DFT results

Crystal & Symmetry & System & Method & Volume [Å³ per atom] & measured \\
\hline
Pb$_3$STe$_2$ & P$\bar{3}$m1 & - & DFT (PBE) & 32.4 & - \\
CCOC & I4/mmm & -2.4% biaxial strain in the (001) plane & PET-OMAD-S (machine-learned potential) & 15.4 & unstrained Ca2CuO2Cl2 (I4/mmm): volume 15.99 Å³/atom (diffraction) \\
IrRhAl$_2$ & P4/mmm & - & DFT-LDA & 13.0 & - \\
ordered W$_{0.875}$Mo$_{0.125}$ & P$\bar{4}$m2 & +1.6% uniaxial strain along [001] & DFT (PBE) & 16.5 & - \\
Al3Ni & Pm-3m & - & DFT (PBE) & 14.2 & - \\
ordered W$_{0.75}$Mo$_{0.25}$O$_3$ & P4/mmm & - & DFT (PBE) & 13.9 & - \\
Ga$_4$Cl$_7$ & R$\bar{3}$m & at 4 GPa & PET-OMat-S (machine-learned potential) & 23.7 & - \\
Ti3IrSi4 & Pm & -1% uniaxial strain along [001] & PET-OMat-S (machine-learned potential) & 14.5 & - \\
ZnNiB & Pmn2$_1$ & - & WC & 10.5 & - \\
Co3NiSiPb & P3m1 & - & DFT (PBEsol) & 12.8 & - \\
MnFe$_3$Ni$_4$ & P2/m & -0.75% biaxial strain in the (001) plane & DFT (PBEsol) & 10.6 & - \\
Zr6BiSb & P-6m2 & - & DFT (PBE) & 22.7 & - \\
cinnabar-type mercury(II) telluride & - & at 1 GPa & MACE-MPA-0 (machine-learned potential) & 32.0 & HgTe (F-43m) at ambient pressure: volume 33.85 Å³/atom (diffraction) \\
Sr2ZrTiO6 & Fm-3m & - & DFT (PBEsol) & 12.9 & - \\
NaNdZr$_2$O$_6$ & Fm$\bar{3}$m & at 20 GPa & DFT (PBE) & 12.8 & - \\
Li6NI3 & I4/m & - & DFT (PBE) & 21.7 & - \\
Ba$_3$SrNb$_2$O$_9$ & P6$_3$/mmc & +1.5% uniaxial strain along [1-100] & DFT (PBEsol) & 16.5 & unstrained Ba3SrNb2O9 (P63/mmc): volume 16.33 Å³/atom (diffraction) \\
Li$_2$La$_2$Ti$_3$O$_{10}$ & I4/mmm & at 4 GPa & PET-OMAD-S (machine-learned potential) & 11.0 & - \\
LiCuS$_2$ & Pnnm & - & DFT (PBEsol) & 16.0 & - \\
BaCoGe$_2$O$_6$ & C2/c & - & PBE+U & 13.8 & - \\
zinc-blende InP & F-43m & - & DFT (PBE) & 26.3 & volume 25.03 Å³/atom (diffraction) \\
NaAu$_2$Ni$_2$P$_4$ & P$\bar{3}$m1 & - & DFT-LDA & 16.7 & - \\
ordered Sn$_{0.25}$Ge$_{0.25}$Si$_{0.5}$O$_2$ & C2 & +3% biaxial strain in the (001) plane & PET-MAD-S 1.6 (machine-learned potential) & 16.0 & - \\
PtPdAu2 & P2/m & -0.75% uniaxial strain along [100] & EAM (force field) & 15.8 & - \\
InTlSe$_2$ & I4/mcm & +0.75% biaxial strain in the (001) plane & DFT-LDA & 25.0 & unstrained InTlSe2 (I4/mcm): volume 27.90 Å³/atom (diffraction) \\
PbSnSe$_2$ & R$\bar{3}$m & - & PET-OMAD-S (machine-learned potential) & 27.4 & - \\
HfZrSe4 & P21/m & - & MACE-MPA-0 (machine-learned potential) & 23.6 & - \\
C$_2$Si & P3m1 & -1.2% biaxial strain in the (0001) plane & Tersoff (force field) & 8.9 & - \\
ordered AlP$_{0.5}$As$_{0.25}$Sb$_{0.25}$ & R3m & - & r2SCAN+SOC & 23.2 & - \\
LaBiAl$_2$O$_6$ & R32 & - & DFT (PBE) & 11.2 & - \\
Mg$_4$HfSiO$_8$ & F$\bar{4}$3m & - & MACE-MPA-0+D3(BJ) (machine-learned potential) & 10.6 & - \\
cubic potassium metaniobate & - & +2.25% biaxial strain in the (001) plane & CHGNet 0.3.0 (machine-learned potential) & 13.8 & unstrained KNbO3 (P4mm): volume 12.98 Å³/atom (diffraction) \\